First-principles data

| compound | symmetry | case | observed | method | remark | B0 [GPa] |
|---|---|---|---|---|---|---|
| Ga2AlNAs2 | P3m1 | - | - | MACE-MPA-0 (machine-learned potential) | - | 83 |
| TaAgCo2 | P4/mmm | - | - | SevenNet-0 (machine-learned potential) | - | 170 |
| RuRhAl2 | Fm-3m | - | - | PET-MAD-S 1.6 (machine-learned potential) | - | 195 |
| TaNbP2 | Imm2 | - | - | PBE | - | 196 |
| CuAu-ordered InGaSb2 | P-4m2 | - | - | LDA | - | 50 |
| YCd4AsO4 | P4/mmm | - | - | PBE | - | 82 |
| TiVGe2Si2 | F222 | - | - | PET-OMAD-S (machine-learned potential) | - | 142 |
| WGeSi | I4mm | - | - | PET-OMAD-S (machine-learned potential) | - | 200 |
| MnCoTi2O6 | R3 | - | - | PET-OMat-S (machine-learned potential) | not the ground state | 160 |
| Pb2TeSe | P4/mmm | - | - | rev-vdW-DF2 | - | 45 |
| BN | P-6m2 | - | BN (cubic, F-43m): bulk modulus = 369 GPa | vdW-DF-C09 | - | 165 |
| Al3P2As | P3m1 | - | - | PBEsol | - | 79 |
| TaWMoRu | F-43m | - | - | PBEsol | - | 287 |
| AlB2-type HfB2 | P6/mmm | - | bulk modulus = 282 GPa (powder, radial X-ray diffraction under pressure) | r2SCAN | - | 262 |
| Cs2RuCl6 | Fm-3m | - | - | PET-OMat-S (machine-learned potential) | - | 10 |
| cristobalite-type BAsO4 | - | - | bulk modulus = 49 GPa (powder, high-pressure X-ray diffraction) | MACE-MPA-0 (machine-learned potential) | - | 47 |
| AlSc2N3 | P-3m1 | - | - | PBE | - | 212 |
| BaPbSn2O6 | Pmm2 | - | - | MACE-MPA-0+D3(BJ) (machine-learned potential) | - | 128 |
| Co2ZrTi2 | I4/mmm | - | - | MACE-MPA-0 (machine-learned potential) | doubtful: it relaxed to a cell whose proportions differ from the given one's by over 8% | 138 |
| MgCu3O4 | P3m1 | - | - | PET-OMat-S (machine-learned potential) | - | 131 |
| HfSiC2 | P6_3mc | - | - | PET-OMAD-S (machine-learned potential) | - | 167 |
| HgZnS2 | P3m1 | - | - | PBEsol | - | 66 |
| antiperovskite Cr3GaN | Pm-3m | - | - | LDA | - | 285 |
| MgGa3 | Pm-3m | lattice parameters set to LuGa3 values | - | r2SCAN | - | 52 |